DFT results

| crystal | symmetry | system | theory | remark | result | expt. |
|---|---|---|---|---|---|---|
| ReV | Imma | - | revTPSS | - | formation energy from the elements -0.3 eV per atom | - |
| AgAuCs6Se2 | P-6m2 | - | DD-r2SCANH | - | calculated VBM–CBM gap 3.1 eV | - |
| CaO6SZr | P312 | - | AM05 | - | calculated VBM–CBM gap 2.4 eV | - |
| InMnI3 | C2/m | - | optB88-vdW | - | magnetic moment 1.0 μ_B/atom | - |
| C17H10N5O8Se4 | P-1 | - | r2SCAN+D3(BJ) | - | calculated minimum direct band gap 0.921 eV | - |
| PbGe2Si5 | Pmm2 | at 2 GPa | TASK | doubtful | optical extinction coefficient at a wavelength of 589 nm 0.303 | - |
| Hg3S6Te2Zn5 | P3m1 | - | MACE-MPA-0 (machine-learned potential) | - | formation energy from the elements -0.4 eV per atom | - |
| Be2ZnS2Se | Cmc21 | - | MACE-MPA-0 (machine-learned potential) | - | lowest zone-center optical phonon frequency (negative if imaginary) 85.97 cm^-1 | - |
| NiO3Sc | R3c | - | DFT-r2SCAN | - | magnetic moment 0.2 μ_B/atom | - |
| NiPV6 | Pm-3 | - | r2SCAN+rVV10 | - | magnetic moment 0.4 μ_B/atom | - |
| Cu2KNaS2 | Pnnm | - | DFT-r2SCAN | - | CBM effective mass 0.18 m_0 | - |
| BNi6Ti2 | Fm-3m | - | RPA@PBEsol | doubtful: it includes the strain energy of another functional's geometry | formation energy from the elements -0.3 eV per atom | - |
| AlInNa2S4 | I-4 | - | PET-OMat-S (machine-learned potential) | - | formation energy from the elements -1.1 eV per atom | - |
| F5MgV | C2/c | same cell size and shape as MgInF5 | DFT-r2SCAN | - | average nearest-neighbor distance 1.963 angstrom; average V-site bond length (7 nearest neighbors) 2.107 angstrom | - |
| Co5IrMo2 | Amm2 | +2.25% [010]/[100] shear strain | MS-PBEl | - | magnetic moment 0.4 μ_B/atom | - |
| LaAg6Si2 | P4/mmm | - | DFT-r2SCAN | - | ρ 8.296 g/cm3; average nearest-neighbor distance 2.678 angstrom; unit-cell parameter a 4.303 angstrom; c-axis lattice parameter 9.105 angstrom; average La-site bond length (16 nearest neighbors) 3.327 angstrom | - |
| EuOBr (europium oxybromide) | P4/nmm | under uniaxial strain of +2.4% in the [001] direction | rev-vdW-DF2 | - | mean transverse strain ε_trans -0.435 % | - |
| Al2N2Ti3V | P-6m2 | - | WC | - | electronic density of states near the Fermi level (within about 0.4 eV) 0.502 states/eV per atom | - |
| Ag2GaS4Sc | I-42m | - | GW (G0W0@r2SCAN) | - | calculated minimum direct band gap 2.732 eV | - |
| Ga3Pt4Y2Zn | P-4m2 | under uniaxial strain of -3.6% in the [110] direction | DFT-r2SCAN | - | unit-cell parameter a 4.004 angstrom; c-axis lattice parameter 11.22 angstrom; ρ 11.39 g/cm3; average nearest-neighbor distance 2.605 angstrom; shortest bond length from Y to its first coordination sphere 2.993 angstrom; d_max from Y to its first coordination shell 3.477 angstrom | - |
| Sc2BiSbO6 | R3 | - | DFT-r2SCAN | - | average volume per atom 14 Å³/atom | - |
| Zr2Ni2Cu | C2/c | - | DFT-r2SCAN | - | formation energy from the elements -0.3 eV per atom | - |
| Nb3Mo3PbGe | R3 | +3% uniaxial strain along [0001], other dimensions held | DFT-HSE06 | - | electronic density of states near the Fermi level (within about 0.2 eV) 0.338 states/eV per atom; E_strained − E_unstrained 14.40 meV/atom; uniaxial tensile stress (negative in compression) 8.890 GPa | - |
| C6H18N8O6S2 | P-1 | (001)-plane biaxial strain: -1.2% | HSE06+D3 | - | unit-cell parameter a 6.914 angstrom; b-axis lattice constant 7.077 angstrom; c-axis lattice parameter 7.843 angstrom; ρ 1.680 g/cm3; average nearest-neighbor distance 1.108 angstrom; shortest bond length from N to its first coordination sphere 1.010 angstrom | - |
| Co6NiPd | Pm | - | PBEsol+DMFT | - | largest lasting magnetic moment of any d shell in the paramagnetic regime 0.951 μB; largest instantaneous d-electron local moment 1.673 μB; quasiparticle mass enhancement factor m*/m_b 2.402 | - |
| tetragonal rutile vanadium dioxide | - | under uniaxial strain of -2.25% in the [110] direction | DFT-PBEsol | - | average volume per atom 9 Å³/atom | unstrained VO2 (P42/mnm): volume 9.77 Å³/atom (diffraction) |
| Br2C18F10N2S2 | P21/c | P = 2 GPa | DFT (LDA) | - | calculated VBM–CBM gap 2.1 eV | - |
| Ti3Te4 | P63/m | on the lattice of Sb3Te4 | DFT-HSE06 | - | electronic density of states near the Fermi level (within about 0.4 eV) 0.715 states/eV per atom | - |
| H2KO3PTe | Cm | - | DFT-PBEsol | - | formation energy from the elements -1.4 eV per atom | - |
| GaInSTe | Ima2 | P = 4.5 GPa | DFT-r2SCAN | doubtful | shortest bond length from Ga to its first coordination sphere 3.125 angstrom | - |
| HfSiC2 | P63mc | - | WC | - | average volume per atom 13 Å³/atom | - |
| Al7PSb6 | I-4m2 | under uniaxial strain of +1% in the [100] direction | DFT-PBEsol | - | E_strained − E_unstrained 0.679 meV/atom; uniaxial tensile stress (negative in compression) 0.793 GPa | - |